First-principles data

Formula	Symmetry	Functional	Remark	Result	observed
rhombohedral Sb3AsTe3	R-3m, #166	r²SCAN	-	volume per atom 31.7 Å³ per atom	-
HgCdSn2Sb4	I-4	r²SCAN+rVV10	-	formation enthalpy -0.01 eV atom⁻¹	-
orthorhombic Nd4Ni3Ga	Pmm2, #25	r²SCAN	4f moments left out	magnetic moment per atom 0.00 Bohr magnetons per atom	-
HfTi7O16	P1	r²SCANh	-	formation enthalpy -3.41 eV atom⁻¹	-
orthorhombic Sc2SeS2	Immm, #71	r²SCAN+rVV10	-	formation enthalpy -2.12 eV atom⁻¹	-
orthorhombic Ni2As	Cmc2_1, #36	RPBE	−0.87 eV on another face	RPBE adsorption energy of S -1.514 eV	-
Ruddlesden-Popper Sr2TiO4	I4/mmm	r²SCAN	-	optical dielectric constant calculated with r2SCAN 4.55	electronic permittivity 4.5 (powder, infrared reflectivity fit)
rhombohedral lanthanum aluminum oxide	R-3c, #167	HSE06	-	calculated direct gap Eg^dir 5.38 eV; calculated E_gap with SO coupling 5.32 eV	band gap 5.6 eV (single crystal, optical measurement)